Compound & Symmetry & Case & Functional & Remark & Result & observed \\
\hline
ZrO2:(La,H) in the polar Pca2₁ phase, 6.25% cation-site La and 3.12% anion-site H & - & stress-free, one Zr30La2O62H2 SQS, monodomain, 1 = long axis, 3 = polarization direction with fluorite as the nonpolar reference & DFT (LDA) & not checked against measurements & elastic constant C11 370 GPa; elastic constant C22 368 GPa; elastic constant C33 352 GPa; elastic constant C23 130 GPa; elastic constant C13 122 GPa; elastic constant C12 156 GPa & - \\
acetic acid adsorbed on aminated monoclinic HfO2(001), with 3.8 bridging NH2 and 3.8 bridging OH per nm² & - & coverage 0.95 per nm², intact & r2SCAN+rVV10 & the surface is metastable, as it has a lower form; at best metastable, as a reacted form is lower in r2SCAN+rVV10; a bond of the surface opens & net charge of the adsorbed species by Bader partitioning -0.35 e; adsorbate-induced shift of the vacuum level -0.24 eV & - \\
free-standing (011) slab of polar orthorhombic (Pca21) Hf0.5Zr0.5O2 with 8 cation layers & - & P along c, Hf and Zr ordered on alternate planes, 3 NH substituted for as many O per 37 Å² on each face & r2SCAN+rVV10 & not checked against measurements; it may have no barrier to the lower form; sensitive to the arrangement of H; only metastable; the k-mesh can miss a band edge & EA (bulk band edge, positive polar face) 0.41 eV; electron affinity E_vac − EC (bulk EC, surface with negative bound polarization charge) 1.16 eV & - \\
gaseous SF6 & - & name: sulfur hexafluoride & binary-encounter-Bethe (BEB) theory on Hartree-Fock orbitals with an ωB97M-V threshold & not checked against measurements; its ionization threshold is unsure & electron-impact total ionization cross section (TICS) at 20 eV 0.370 Å²; electron-impact total ionization cross section (TICS) at 30 eV 2.45 Å²; electron-impact total ionization cross section (TICS) at 50 eV 5.41 Å²; electron-impact total ionization cross section (TICS) at 70 eV 6.88 Å²; electron-impact total ionization cross section (TICS) at 100 eV 7.75 Å²; electron-impact total ionization cross section (TICS) at 200 eV 7.52 Å² & - \\
zinc blende BN & - & substitutional Na impurity at the B site (Na(B)), defect conc. 1E20/cm3, q = +1, 3 unpaired e⁻, excl. free-carrier scattering & r2SCAN + T-matrix and Boltzmann transport & this method missed its lab check on dopants that give free carriers; leaves out scattering by the defect's spin or reorientation & lattice thermal conductivity at 300 K with defect scattering from the mass difference only 599 W/(m·K) & - \\
gaseous OsMe3 & - & name: trimethylosmium & ωB97X-D3(BJ) & - & ZPVE 2.901 eV & - \\
O vacancy with added N near the amorphous Al2O3/amorphous InGaZnO4 interface & - & 0.2 Å into the a-InGaZnO4 from interface 1 & HISS & one site in one model; the glass itself may hold the carrier; includes a wider rearrangement of the stack; the same calculation in HSE06 missed its lab check & +2/0 trap level above the valence band edge of amorphous InGaZnO4 2.91 eV; +2/-1 trap level above the valence band edge of amorphous InGaZnO4 2.91 eV & - \\
amorphous In-Ga-O with In:Ga = 1:5 & - & Ga atom (bonded to 4 O; 2.82 Å from the defect) at interstitial H (charge +1; as a hydroxyl; nearest metals Ga at 2.4 Å, Ga at 2.5 Å, In at 2.7 Å, Ga at 2.8 Å and Ga at 3.0 Å) & LAK on r2SCAN geometries & such values missed their lab check; a learned potential made the glass & gallium-71 quadrupolar coupling C_Q 19.7 MHz & - \\
the reaction SiClCH3* → CH3* + SiCl* on Si-terminated PtSi(011) (axes b < a < c) & - & - & harmonic transition-state theory on optB88-vdW//rev-vdW-DF2 & the same calculation in rev-vdW-DF2 missed its lab check on barriers & lg(k_fwd/s⁻¹) at 200 °C -0.1; lg(k_fwd/s⁻¹) at 300 °C 2.1; lg(k_fwd/s⁻¹) at 400 °C 3.7; log10 of the reverse reaction rate per site in s⁻¹ at unit coverages and 300 °C -2.0 & - \\
amorphous 5:1:6 indium-gallium-zinc oxide & - & O atom (bonded to 2 In and 2 Zn; 2.09 Å from the defect) at an O vacancy holding one H (charge -1; as H on metal; the missing O was bonded to 2 In and 2 Zn; nearest metals Zn at 1.8 Å, In at 2.0 Å, Zn at 2.3 Å, In at 2.7 Å and In at 3.7 Å) & DFT-r2SCAN & not checked against measurements; a learned potential made the glass; it may ionize in a larger cell; metals trap two of the electrons, and in HSE06 such forms are almost never as stable as charge +1; without the cell's charged background, about 0.2 eV higher per unit of positive charge; with the core hole its sign may differ & O 1s BE shift (initial state only) vs. mean O BE of the defect-free film -0.60 eV; initial-state O 1s core-level shift (CLS) from the same atom's binding energy in the pristine structure -0.44 eV & - \\
bulk InF3 & R-3c & etch reaction InF3(s) + 2 H2(g) → InH2F(g) + 2 HF(g) & r2SCAN+rVV10 & - & overall reaction energy per removed atom 4.24 eV & - \\
clean monoclinic ZrO2(-111) surface & - & Cl atom (in ClH2Si; bonded to Si, and to Zr of the surface) of reacted SiH2Cl2 (split into ClH2Si (on O and Zr) and Cl (on Zr)), θ = 0.75 nm⁻² & HSE06 ΔSCF on r2SCAN+rVV10 geometries & its lab check passed, but had no case like this; other products may be lower & Cl 2p3/2 binding energy (referenced to the vacuum level of the adsorbate-free surface, calibrated to one measured line) 205.21 eV & - \\
aqueous conversion of [Ce(OH)2(H2O)5]⁺ (distorted capped trigonal prismatic, doublet) to [Ce(OH)2(H2O)4]⁺ (octahedral, doublet) & - & liquid water as the balancing species & LC-ωPBE-D3(BJ)/SMD//B3LYP-D4 with no outer waters & not checked against measurements & standard Gibbs energy change (ΔG°, 25 °C) -8.4 kJ mol⁻¹ & - \\
α-GeSe & Pnma & Hf on Ge's site & DD-RSH-CAM & a less sure level & zero-phonon line for hole capture in charge state +1 0.79 eV; reorganization energy for hole capture by the q = +1 defect 0.18 eV; mean phonon energy of the q → q + 1 hole-capture transition with q = +1 20 meV; classical hole capture barrier (q = +1) 0.52 eV; free-to-bound emission peak (radiative hole capture, initial q = +1) 0.61 eV; full width at half maximum of the emission band at 300 K for hole capture at charge +1 0.23 eV & - \\
reaction RhCp(CO)2* + O* → Rh(CO)2* + cyclo[CH(O)CHCHCHCH]* on Rh(111) & - & - & r2SCAN+rVV10//rev-vdW-DF2 & this method puts whole depositions too far uphill; the slab's lower magnetic state isn't used & reaction energy relative to isolated adsorbed species, without coadsorbate interactions 0.05 eV & - \\
Al2RhLi & Fm-3m & - & RPBE & - & lattice parameter a 6.0778 Å & a = 5.977 Å (diffraction) \\
gas-phase reaction Ru(chd)(CO)2 + SiH3NHSiH3 → RuH(N(SiH3)2)(chd)(CO)2 & - & second reactant: a molecular model of an imide bridge; surface modeled: silicon nitride; chd: 1,3-cyclohexadiene & ωB97M-V//ωB97X-D3(BJ) & not checked against measurements; the new group bends back onto the metal, which a surface may not allow; a species has a lower, rearranged form & molar reaction enthalpy ΔrH at T = 298 K -22.2 kJ mol⁻¹; reaction Gibbs energy ΔrG at 100 °C and 1 bar 51.4 kJ mol⁻¹; reaction Gibbs energy ΔrG at 200 °C and 1 bar 71.1 kJ mol⁻¹; reaction Gibbs energy ΔrG at 300 °C and 1 bar 90.5 kJ mol⁻¹; reaction Gibbs energy ΔrG at 400 °C and 1 bar 109.7 kJ mol⁻¹ & - \\
(101) facet of SiO2 (α-cristobalite) terminated by NH2 at an areal density of 4.9 nm⁻² & - & band of the Si-N stretch of NH bonded to Hf and Si (mixed with the motion of the slab's own bonds; bend of NH bonded to Hf and Si; one mode per cell) at the reacting site after the step N-H* + Hf(NEtMe)4 → N-Hf(NEtMe)3* + HNEtMe, A_cell = 1.6 nm² & rev-vdW-DF2 & one of several forms of this termination; the product may have lower forms & bond length averaged over the stretching bonds 1.702 Å & - \\
clean (110) surface of RuAl & - & surface Ru atom (bonded to 6 Al and 4 Ru, and to O of the adsorbate; level with the adsorbate-free surface's top heavy atom) beside reacted SiMe3(OMe) (split into C3H9OSi (on Al and Ru) and CH3 (on Al and Ru)), θ = 1.00 nm⁻² & PBEsol ΔSCF on r2SCAN+rVV10 geometries & its lab check passed, but had no case like this; its calibration, in a metal, may not carry over; other products may be lower & ruthenium 3d5/2 electron binding energy below the Fermi level after calibration against a single experimental peak 278.66 eV & - \\
CH3OH* + O* → CH3O* + OH* on Ru(0001) & - & - & optB88-vdW//rev-vdW-DF2 & not checked against measurements & reaction energy relative to isolated adsorbed species, without coadsorbate interactions 0.05 eV & - \\
gaseous MoCpH & - & name: (cyclopentadienyl)hydridomolybdenum & ωB97X-D3(BJ) & a ground state's spin is unsure & ZPVE 2.412 eV & - \\
TiSi2 & Cmcm & F(i) diffusion, along the fastest direction [001], p(F2) = 1 bar, assuming a dilute solution and no compound formation & PBEsol + harmonic transition-state theory on rescaled r2SCAN geometries and vibrations & not checked against measurements & log10 permeability in atoms/(m·s) at 100 °C 4.1; log10 permeability in atoms/(m·s) at 400 °C 10.3; log10 permeability in atoms/(m·s) at 800 °C 13.2 & - \\
B-Ta2O5 & C2/c & substitutional Cu impurity at the Ta site (Cu(Ta)) & r2SCAN with HSE06 band edges & such peaks were too low in GaN; this method missed its lab check on levels & PL peak position for radiative electron capture by the -2 charge state 1.58 eV & - \\
gaseous HfF4(PH3) & - & - & PBE0-D3(BJ) & - & closest Hf-F separation between the central atom and its ligands 1.895 Å; longest Hf–F distance from central atom to ligand 1.905 Å; R(Hf-P), central atom-ligand 2.951 Å; IAO charge on the central Hf 1.87 e; central-atom Hf charge from Bader charge analysis 2.79 e & - \\